Task: estimate the PBE+D3(BJ) result for ordered Sn0.5Ge0.5Se2 in P-3m1, #164.
Answer: lattice constant a 3.727 Å and lattice constant c 11.81 Å

Q: What does DFT (r2SCAN) give for N_O (site 3 of 4) in ordered Sn0.5Si0.5O2 in Pc, #7 (6.25% N)?
A: The lattice constant a is 5.265 Å, the lattice constant b is 5.370 Å, the lattice constant c is 9.062 Å, the mean distance from the doped site to its nearest neighbour is 1.744 Å and the change in volume per atom is 0.695 %.

Task: estimate the DFT (r2SCAN) result for TiGeO4 in P-42_1m, #113.
Answer: lattice constant a 4.496 Å and lattice constant c 5.885 Å

Q: What does rev-vdW-DF2 give for Sn_Sb (site 2 of 2) in GeBi2Sb2Te7 in P3m1, #156 (1 in 6)?
A: The lattice constant a is 4.338 Å, the lattice constant c is 23.73 Å, the mean distance from the doped site to its 6 nearest neighbours is 3.142 Å and the change in volume per atom is -0.288 %.

Q: What does DFT-PBE give for a two-dimensional (2D) nanosheet of tungsten(IV) telluride (WTe2)?
A: The lattice constant a is 3.557 Å and the height between the outermost atoms is 3.631 Å.

Task: estimate the DFT-PBEsol result for SiGe in P3m1 (under +1.5% of biaxial strain in the (0001) plane ({111} on the underlying cubic axes)).
Answer: lattice constant a 3.991 Å and lattice constant c 9.552 Å

Task: estimate the DFT-PBE result for GeSi2C2Sn in P3m1, #156.
Answer: lattice constant a 3.524 Å and lattice constant c 8.818 Å

Q: What does DFT-PBEsol give for Mg_In in luzonite-type In0.25Ga0.75As (1 in 4)?
A: The lattice constant a is 5.756 Å, the mean distance from the doped site to its 4 nearest neighbours is 2.541 Å and the change in volume per atom is -0.543 %.

Task: estimate the DFT-PBEsol result for Ta in Im-3m.
Answer: lattice constant a 3.282 Å, density 17.00 g/cm³, mean distance to the nearest neighbour 2.842 Å and shortest distance between two atoms 2.842 Å
When it is measured, a = 3.31 Å (bcc) and the density is 16.6 g/cm³ (cubic).

Task: estimate the PBE+D3(BJ) result for diantimony trisulfide (Sb2S3) in P-3m1, #164.
Answer: lattice constant a 3.878 Å, lattice constant c 9.287 Å, density 4.663 g/cm³, mean distance to the nearest neighbour 2.704 Å and mean spacing of the layers 9.287 Å
In experiments on Sb2S3 (stibnite, Pnma), the density is 4.65 g/cm³.

Task: estimate the DFT-PBE result for Zn3Ga2O6 in Cm, #8.
Answer: lattice constant a 5.609 Å, lattice constant b 3.240 Å, lattice constant c 14.16 Å, density 5.619 g/cm³, mean distance to the nearest neighbour 1.981 Å and mean distance from Ga to its 5 nearest neighbours 2.018 Å

Q: What does DFT-PBEsol give for W6C5 in C2/m, #12?
A: The lattice constant a is 5.263 Å, the lattice constant b is 9.115 Å, the lattice constant c is 5.241 Å, the density is 16.29 g/cm³, the mean distance to the nearest neighbour is 2.139 Å and the β of the conventional cell is 109.4 °.

Q: What does DFT-PBEsol give for orthorhombic lithium magnesium nitride?
A: The lattice constant a is 7.151 Å, the lattice constant b is 3.480 Å and the lattice constant c is 4.990 Å.
In the lab, LiMgN (Pnma) shows a = 7.159, b = 3.507, c = 5.014 Å (powder, on the paper's own axes).

Q: What does DFT-PBEsol give for SnC in R3m?
A: The lattice constant a is 3.547 Å and the lattice constant c is 35.76 Å.

Q: What does DFT-PBE give for Al_Si in MnP-type nickel monosilicide (1 in 16) (remark: doubtful: the k-mesh, or the interpolation on it, may be too coarse)?
A: The lattice constant a is 5.212 Å, the lattice constant b is 3.336 Å and the lattice constant c is 5.652 Å.

Q: What does DFT-PBEsol give for ordered GaSe0.25S0.75 in Pm, #6?
A: The lattice constant a is 5.312 Å, the lattice constant b is 3.675 Å and the lattice constant c is 9.339 Å.

Q: What does DFT-PBE give for Zn_Ga in FeCoGaAl in P4mm, #99 (1 in 8)?
A: The lattice constant a is 2.873 Å, the lattice constant c is 5.756 Å, the mean distance from the doped site to its 8 nearest neighbours is 2.489 Å and the change in volume per atom is 0.151 %.

Q: What does DFT-PBE give for Ti substituting for Nb in AlNbO4 in Cmmm (under +2% of biaxial strain in the (001) plane ({001} on the underlying tetragonal axes), 1 in 4)?
A: The lattice constant a is 6.561 Å, the lattice constant b is 6.717 Å, the lattice constant c is 2.942 Å, the mean distance from the doped site to its 6 nearest neighbours is 1.988 Å and the change in volume per atom is -0.833 %.

Q: What does PBE+D3(BJ) give for Cr substituting for Mo in WMoS3Se in P3m1 (1 in 4) (remark: doubtful)?
A: The lattice constant a is 3.170 Å, the lattice constant c is 12.23 Å, the mean distance from the doped site to its 6 nearest neighbours is 2.328 Å and the change in volume per atom is -1.079 %.

Q: What does DFT (r2SCAN) give for NbRuCuAl in Pmmm?
A: The lattice constant a is 3.097 Å, the lattice constant b is 4.249 Å and the lattice constant c is 4.402 Å.

Q: What does DFT-PBE give for magnesium metagermanate (MgGeO3) in R32, #155?
A: The lattice constant a is 5.061 Å and the lattice constant c is 13.51 Å.

Q: What does DFT-PBEsol give for CaZn2Sb2 in P-3m1, #164?
A: The lattice constant a is 4.407 Å, the lattice constant c is 7.339 Å, the density is 5.574 g/cm³, the mean distance to the nearest neighbour is 2.770 Å and the shortest distance between two atoms is 2.670 Å.
Experimentally, CaZn2Sb2 (P-3m1) has a = 4.434, c = 7.449 Å (trigonal CaAl2Si2 type, 173 K, single crystal x-ray diffraction).

Task: estimate the DFT (LDA) result for hafnium(III) nitride (HfN) in Fm-3m, #225.
Answer: lattice constant a 4.446 Å
Experimentally, it has a = 4.526 Å (cubic).

Task: estimate the DFT-PBEsol result for CoPd in R-3m.
Answer: lattice constant a 2.643 Å, lattice constant c 12.71 Å, density 10.71 g/cm³, mean distance to the nearest neighbour 2.610 Å and shortest distance between two atoms 2.610 Å

Task: estimate the DFT-PBEsol result for Pb_Sn in Fe3Sn in P6_3/mmc, #194 (16.7% Pb).
Answer: lattice constant a 5.387 Å, lattice constant c 4.254 Å, mean distance from the doped site to its 12 nearest neighbours 2.737 Å and change in volume per atom 1.317 %

Q: What does DFT-PBE give for C_Ge (site 2 of 7) in Sn3Si4Ge7 in R3m, #160 (4.76% C)?
A: The lattice constant a is 4.107 Å, the lattice constant c is 70.49 Å, the mean distance from the doped site to its 4 nearest neighbours is 2.177 Å and the change in volume per atom is -2.860 %.

Task: estimate the PBE+D3(BJ) result for ordered Ta0.75Nb0.25S2 in Cm, #8.
Answer: lattice constant a 6.604 Å, lattice constant b 23.37 Å and lattice constant c 3.297 Å

Q: What does DFT (r2SCAN) give for ordered Ta0.2Nb0.8N in P-6m2, #187?
A: The lattice constant a is 2.950 Å and the lattice constant c is 14.39 Å.

Q: What does DFT-PBEsol give for Na2FeCdAs2 in P-4m2, #115?
A: The lattice constant a is 4.147 Å, the lattice constant c is 7.209 Å, the density is 4.875 g/cm³, the mean distance to the nearest neighbour is 2.768 Å and the shortest distance between two atoms is 2.627 Å.

Task: estimate the PBE+D3(BJ) result for Cl substituting for S (site 1 of 3) in WMoS3Te in P3m1 (16.7% Cl).
Answer: lattice constant a 3.224 Å, lattice constant c 12.64 Å, mean distance from the doped site to its 3 nearest neighbours 2.580 Å and change in volume per atom 0.916 %

Task: estimate the DFT-PBE result for Ti_Mo in beta-molybdenum digermanide in I4/mmm, #139 (1 in 9).
Answer: lattice constant a 3.338 Å, lattice constant c 8.314 Å, mean distance from the doped site to its 10 nearest neighbours 2.745 Å and change in volume per atom 0.572 %

Q: What does DFT-PBEsol give for ordered Ge0.875Sn0.125 in P3m1, #156?
A: The lattice constant a is 4.088 Å and the lattice constant c is 13.45 Å.